First-principles data

Task: estimate the HSE06+D3(BJ) result for ZnTeSe2 (C2/m) (on the lattice of HgTeSe2).
Answer: calculated direct band gap 0.794 eV

Task: estimate the DD-RSH-CAM result for triclinic C14H14Br2N2OZn (P-1, triclinic).
Answer: calculated direct band gap 4.420 eV

Task: estimate the M06-SX result for monoclinic Cd2Hg2S7SeZn4 (Pm, monoclinic) (under +1.5% shear between [010] and [001]).
Answer: calculated direct band gap 1.845 eV

Q: What does DFT (PBEsol) give for tetragonal Ac2HfN2Se2 (I4/mmm, tetragonal) (at the lattice parameters of Ac2HfN2S2)?
A: The calculated direct band gap is 0.812 eV.

Task: estimate the DFT (PBEsol) result for orthorhombic Ag3BrI2 (Imm2, orthorhombic).
Answer: calculated direct band gap 1.059 eV

Q: What does DFT (PBEsol) give for rhombohedral Al7As2P2Sb3 (R3m, rhombohedral)?
A: The calculated direct band gap is 0.360 eV.

Task: estimate the PBE0 result for Ga3Al2P4As (R3m).
Answer: calculated direct band gap 2.981 eV

Q: What does DFT (LDA) give for a 2D form of InSiTe3?
A: The calculated direct band gap is 0.879 eV.

Q: What does hybrid DFT (HSE06) give for BaBi2O4 (Fd-3m)?
A: The calculated direct band gap is 2.296 eV.

Q: What does hybrid DFT (HSE06) give for orthorhombic Ir2Sb2TaY (Pmn21, orthorhombic)?
A: The calculated direct band gap is 1.811 eV.

Q: What does HSE06+D3(BJ) give for triclinic C14H14N4O6 (P-1, triclinic) (under 1.5 GPa)?
A: The calculated direct band gap is 3.531 eV.

As measured, unstrained Bi2O3 (β, tetragonal, P-421c) has a band gap of 2.58 eV.
Task: estimate the hybrid DFT (HSE06) result for alpha-Bi2O3 (P21/c) (+2% uniaxial strain along [100], other dimensions held).
Answer: calculated direct band gap 3.598 eV

Task: estimate the HSE12 result for orthorhombic Ag3PSe4 (Pmn21, orthorhombic) (+3% biaxial strain parallel to (001)).
Answer: calculated direct band gap 1.833 eV

Measurements on NOTa (P21/c) at ambient pressure find a smallest direct gap of 2.67 eV (powder, optical).
Task: estimate the r2SCAN+SOC result for beta-NOTa (under 5 GPa).
Answer: calculated direct band gap 2.550 eV

As measured, InS (β, orthorhombic) has a smallest direct gap of 2.58 eV.
Q: What does WC give for tetragonal InS (I4/mmm, tetragonal) (remark: doubtful: the gap is so narrow that the bands may be crossed or inverted)?
A: The calculated direct band gap is 1.032 eV.

Q: What does DSH give for C18H12ClN3O3 (P-1)?
A: The calculated direct band gap is 4.136 eV.